Task: estimate the r²SCAN+rVV10 result for Zn2Ta2O7 in C2/m.
Answer: average volume per atom 13.3 Å3/atom

Task: estimate the r²SCAN+rVV10 result for MgHg2Cd8RuS12 in P1.
Answer: average volume per atom 24.6 Å3/atom

Task: estimate the r2SCAN result for BaCaSiO4 in P3.
Answer: average volume per atom 14.6 Å3/atom
Experiment gives BaCaSiO4 (P63mc) a volume of 13.17 Å³/atom (diffraction).

Q: What does r2SCAN give for In2GaAlP4 in P-42c?
A: The average volume per atom is 22.9 Å3/atom.

Q: What does r2SCAN give for Ba4Hf2Nb4O13 in I4/mmm?
A: The average volume per atom is 14.6 Å3/atom.

Q: What does r2SCAN give for Li3AlHfO5 in Cm?
A: The average volume per atom is 9.2 Å3/atom.

Task: estimate the r2SCAN result for Rb2SrTi2O6 in I4/mmm.
Answer: average volume per atom 15.3 Å3/atom

Task: estimate the r2SCAN result for Ca2Rh2In in C2/c.
Answer: average volume per atom 22.2 Å3/atom

Task: estimate the r2SCAN result for PaHfC2 in R-3m.
Answer: average volume per atom 14.5 Å3/atom

Task: estimate the r2SCAN result for W10Re2GeSi in Pmma.
Answer: average volume per atom 15.3 Å3/atom

Q: What does r2SCAN give for Sr2AgReO6 in P2_1/c?
A: The average volume per atom is 14.0 Å3/atom.

Q: What does r²SCAN+rVV10 give for ordered CaMg0.5Cd0.5S2 in P2/m?
A: The average volume per atom is 20.7 Å3/atom.

Task: estimate the r2SCAN result for LiMoP in Pmmn.
Answer: average volume per atom 15.7 Å3/atom

Q: What does r2SCAN give for Rb7LiSi8 in Pa-3?
A: The average volume per atom is 33.9 Å3/atom.

Task: estimate the r2SCAN result for inverse spinel MgFe2O4 in Imma.
Answer: average volume per atom 10.3 Å3/atom
As measured, MgFe2O4 (P4122) has a volume of 9.98 Å³/atom (diffraction).

Task: estimate the r²SCAN+rVV10 result for Cs2Sc18S21 in P-62m.
Answer: average volume per atom 20.1 Å3/atom

Task: estimate the r2SCAN result for Na6CrO4(O2)2 in P21/m.
Answer: average volume per atom 13.8 Å3/atom

Task: estimate the r²SCAN+rVV10 result for CsBa6HfRu4O18 in P3m1.
Answer: average volume per atom 15.3 Å3/atom

Task: estimate the r2SCAN result for Li2HfN2 in R-3m.
Answer: average volume per atom 10.1 Å3/atom

Q: What does r²SCAN+rVV10 give for SnS2 in Ibam?
A: The average volume per atom is 29.0 Å3/atom.

Q: What does r²SCAN+rVV10 give for A-type La2O3?
A: The average volume per atom is 16.2 Å3/atom.
When La2O3 (Ia-3) is measured, the volume is 18.62 Å³/atom (diffraction).

Task: estimate the r2SCAN result for RbLaZnTe3 in Cmcm.
Answer: average volume per atom 37.7 Å3/atom

Q: What does r2SCAN give for CaSn(BO3)2 in R-3?
A: The average volume per atom is 11.0 Å3/atom.
Measurements on it find a volume of 10.96 Å³/atom (diffraction).

Task: estimate the r2SCAN result for B-Ta2O5.
Answer: average volume per atom 12.0 Å3/atom
In experiments on Ta2O5 (Pmmm), the volume is 12.73 Å³/atom (diffraction).

Q: What does r²SCAN+rVV10 give for β-SbO2 in C2/c?
A: The average volume per atom is 12.7 Å3/atom.
Experimentally, SbO2 (C2/c) has a volume of 12.66 Å³/atom (diffraction).

Task: estimate the r2SCAN result for alpha-Cr2O3.
Answer: average volume per atom 9.6 Å3/atom
In the lab, it shows a volume of 9.64 Å³/atom (diffraction).

Q: What does r²SCAN+rVV10 give for Hg32Be7TcSe40 in P-4?
A: The average volume per atom is 26.3 Å3/atom.

Q: What does HSEsol give for Cu16CdBe7SnSi7Te32 in P-42m?
A: The average volume per atom is 25.0 Å3/atom.

Task: estimate the r²SCAN+U result for Ba3ZnV4(PO4)8 in P1.
Answer: average volume per atom 13.5 Å3/atom

Task: estimate the r2SCAN result for Mn2GaC MAX phase in P6_3/mmc.
Answer: average volume per atom 11.3 Å3/atom

Q: What does r2SCAN give for La3InO6 in R3?
A: The average volume per atom is 16.2 Å3/atom.

Task: estimate the r2SCAN result for BaRu4Sb12 in Im-3.
Answer: average volume per atom 24.3 Å3/atom